Calculated properties

## SeO4 (space group C2/c)
rVV10 results
remark: not the ground state
volume: 15.0 Å³/atom

## TiMnS8 (space group P422, tetragonal)
PBEsol+DMFT results
largest lasting moment of a d shell in the paramagnet: 0.678 μB
largest instantaneous moment of a d shell: 1.995 μB
mass enhancement of the quasiparticles: 1.531

## ThSi2-type YSi2
PET-MAD-S 1.6 (machine-learned potential) results
formation energy: -0.57 eV/atom

## Ce3LuTe2SeS (space group Pm, monoclinic)
GGA-PBEsol results
density: 7.724 g/cm³
mean distance to the nearest neighbour: 2.835 Å
lattice constant a: 7.183 Å
lattice constant b: 4.115 Å
lattice constant c: 7.388 Å
β of the conventional cell: 108.8 °

## TlNa2AgO2 (space group I4/mmm, tetragonal)
GGA-PBEsol results
density: 6.479 g/cm³
mean distance to the nearest neighbour: 2.224 Å
lattice constant a: 4.629 Å
lattice constant c: 9.335 Å
mean distance from the Tl site to its 14 nearest neighbours: 3.194 Å

## MgMoN2 (space group P63/mmc)
CHGNet 0.3.0+D3(BJ) (machine-learned potential) results
volume: 9.6 Å³/atom
measured: volume 9.68 Å³/atom (298 K, diffraction)

## W4C3 (space group R-3m, rhombohedral)
r²SCAN results
formation energy: 0.17 eV/atom

## Pt2FeSi (space group Fmmm)
PBEsol+DMFT results
largest lasting moment of a d shell in the paramagnet: 2.000 μB
largest instantaneous moment of a d shell: 2.436 μB

## MoP (space group P6_3/mmc, hexagonal), -2% biaxial strain in the (0001) plane
PET-OMat-S (machine-learned potential) results
energy relative to the unstrained cell: 8.576 meV/atom
mean in-plane stress, positive in tension: -4.911 GPa

## cubic CaSiO3 perovskite (space group Pm-3m, cubic), at 9 GPa
DFT-LDA results
mean electron effective mass: 0.53 m_e

## WPd3Cu2 (space group P4/mmm, tetragonal), -1% biaxial strain in the (001) plane
PET-OMAD-S (machine-learned potential) results
energy relative to the unstrained cell: 1.642 meV/atom
mean in-plane stress, positive in tension: -1.993 GPa

## NaIn2Br3 (space group Immm, orthorhombic)
LAK results
hole mass (harmonic mean over directions): 0.668 m_e

## FeCoNi (space group P3m1, trigonal), on the lattice of RuCoNi
DFT-LDA results
density of states within about 0.2 eV of the Fermi level: 1.297 states/eV per atom
spin polarisation near the Fermi level: -58.13 %
largest spin moment on one atom: 2.478 μB

## Co4Pt5Cu (space group P4/mmm, tetragonal), +2% biaxial strain in the (001) plane
GGA-PBEsol results
density of states within about 0.2 eV of the Fermi level: 1.100 states/eV per atom
spin polarisation near the Fermi level: -62.99 %
largest spin moment on one atom: 1.918 μB
orbital moment of the most magnetic element: 0.083 μB
energy relative to the unstrained cell: 10.18 meV/atom
mean in-plane stress, positive in tension: 5.859 GPa

## TaMo (space group Pm-3m), on the lattice of MoW
HSE12s results
remark: without LO-TO splitting
highest zone-center phonon frequency: 257 cm-1

## Ba4Ga6O12S (space group I-43m, cubic)
SevenNet-l3i5+D3(BJ) (machine-learned potential) results
longitudinal speed of sound in a polycrystal: 4.696 km/s
transverse speed of sound in a polycrystal: 2.092 km/s
elastic Debye temperature: 257.9 K

## CaFeCoSiGe (space group P4mm, tetragonal)
vdW-DF2 results
formation energy: -0.39 eV/atom

## Ti3Co2Au3 (space group P-62m), at 8 GPa
PET-OMAD-S (machine-learned potential) results
volume: 13.9 Å³/atom

## Rb4KNaAs2 (space group P-6m2, hexagonal)
PET-OMAD-S (machine-learned potential) results
lowest optical phonon at the zone centre (negative if imaginary): 43.92 cm⁻¹

## Ti3MoAl2 (space group P-3m1, trigonal)
vdW-DF-C09 results
remark: doubtful: the average over energy may be far from the value at the Fermi level itself, and can even change the other way
density of states within about 0.2 eV of the Fermi level: 0.454 states/eV per atom

## Co5Ga6 (space group Immm), -2% uniaxial strain along [100]
GGA-PBEsol results
density of states within about 0.4 eV of the Fermi level: 0.553 states/eV per atom
energy relative to the unstrained cell: 3.847 meV/atom
uniaxial stress, positive in tension: -4.845 GPa

## Zr2PtPdGa2 (space group P-6m2, hexagonal)
HSE results
density of states within about 0.2 eV of the Fermi level: 0.463 states/eV per atom

## TaCo6Ti5 (space group Cmmm, orthorhombic)
r²SCAN results
formation energy: -0.39 eV/atom

## MoAs2 (space group Cmc2_1, orthorhombic), at 6 GPa
SCAN results
density of states within about 0.2 eV of the Fermi level: 0.153 states/eV per atom

## YHfNO2 (space group I2_12_12_1, orthorhombic), at 20 GPa
r²SCAN+rVV10 results
mean electron effective mass: 0.54 m_e

## Zr2WMo (space group P4mm, tetragonal)
MACE-MPA-0 (machine-learned potential) results
shear modulus (Hill average): 47.39 GPa
Young's modulus (Hill average): 128.8 GPa
elastic constant C11: 296.0 GPa
elastic constant C12: 104.8 GPa
elastic constant C13: 126.0 GPa
elastic constant C33: 149.4 GPa

## Zr2CoGe (space group P2_1/m, monoclinic), +0.5% biaxial strain in the (010) plane
PET-OMat-S (machine-learned potential) results
energy relative to the unstrained cell: 0.414 meV/atom
mean in-plane stress, positive in tension: 0.702 GPa

## Ti2Mo2C3N (space group R-3m)
MACE-MPA-0 (machine-learned potential) results
volume: 10.1 Å³/atom

## Mo3WSe12 (space group Cm)
SCAN+rVV10 results
onset of strong absorption (10 per μm): 1.175 eV
reflectance at 589 nm: 40.36 %
refractive index at 589 nm: 3.502
extinction coefficient at 589 nm: 1.794
refractive index at 193 nm: 1.149
extinction coefficient at 193 nm: 1.435

## TiCoSi (space group Pnma, orthorhombic), -1% uniaxial strain along [100]
r²SCAN results
density of states within about 0.4 eV of the Fermi level: 0.718 states/eV per atom
energy relative to the unstrained cell: 1.214 meV/atom
uniaxial stress, positive in tension: -2.616 GPa

## Ba2HFBr2 (space group P-4m2, tetragonal)
DFT-LDA results
hole mass (harmonic mean over directions): 1.815 m_e

## BaCrSe3 (space group Pm-3m, cubic), on the lattice of BaMoSe3
r²SCAN+SOC results
density of states within about 0.2 eV of the Fermi level: 0.650 states/eV per atom
largest spin moment on one atom: 2.975 μB
largest orbital moment on one atom, in size: 0.014 μB